Simulation summary

compound; symmetry; system; method; remark; result; observed
trigonal magnesium mercury zinc sulfide Mg₂Hg₃ZnS₆; P3m1, no. 156; at a pressure of 0.5 GPa; mBJ; -; hole effective mass (harmonic mean over directions) 0.566 m_0; -
CrWB8; Pmn21; at 8 GPa; DFT-r2SCAN; -; DOS within ~0.4 eV of E_F 0.102 states/eV per atom; -
monoclinic C₁₂H₆Se₆; C2/c, no. 15; at a pressure of 4 GPa; BEEF-vdW; -; volume 13.1 Å^3/atom; C12H6Se6 (C2/c) at ambient pressure: volume 16.01 Å³/atom (295 K, diffraction)
monoclinic cesium cadmium zinc germanide Cs₄CdZnGe₂; C2/m, no. 12; -; DFT-r2SCAN; -; "ρ_calc 4.405 g/cm^3; mean distance to the closest neighbouring atom 3.162 Å; lattice parameter a 8.161 Å; cell parameter along the b axis 11.69 Å; lattice parameter c 6.757 Å; cell angle beta (conventional cell) 90.42 °"; -
monoclinic iridium silver sulfide IrAgS₄; P2/m, no. 10; -; DFT-r2SCAN; -; volume 18.9 Å^3/atom; -
CdS; P63mc; started as P63mc; r2SCAN0; -; theoretical smallest direct gap 3.157 eV; CdS (zincblende, F-43m): band gap 2.4 eV (300 K, direct)
NbCo2Pb; Fm-3m; -; MACE-MPA-0 (machine-learned potential); without LO-TO splitting; highest phonon wavenumber at q = 0 (without LO–TO splitting) 161 cm^-1; -
monoclinic Al₂Tl₂Se₃S; Pm, no. 6; -; DFT-HSE06; -; theoretical bandgap energy 2.56 eV; -
rhombohedral silver manganese tungsten oxide Ag₂MnWO₆; R3, no. 146; -; DFT-r2SCAN; -; ΔH_f -1.59 eV/atom; -
tetragonal lanthanum palladium manganese germanide LaPdMnGe₂; I4̄m2, no. 119; magnetic moments in a 120° spiral; DFT-PBEsol; -; total magnetic moment per atom 0.00 μB per atom; -
tetragonal strontium copper oxide SrCu₂O₂; I4₁/amd, no. 141; (100) plane strained biaxially by +3%; DFT-PBEsol; doubtful; avg. in-plane stress (+ = tension) 4.718 GPa; -
Pd3AuIn5Sn3; Cm; on the lattice of Cu3AuIn5Sn3; DFT-HSE06; -; DOS within ~0.4 eV of E_F 0.298 states/eV per atom; -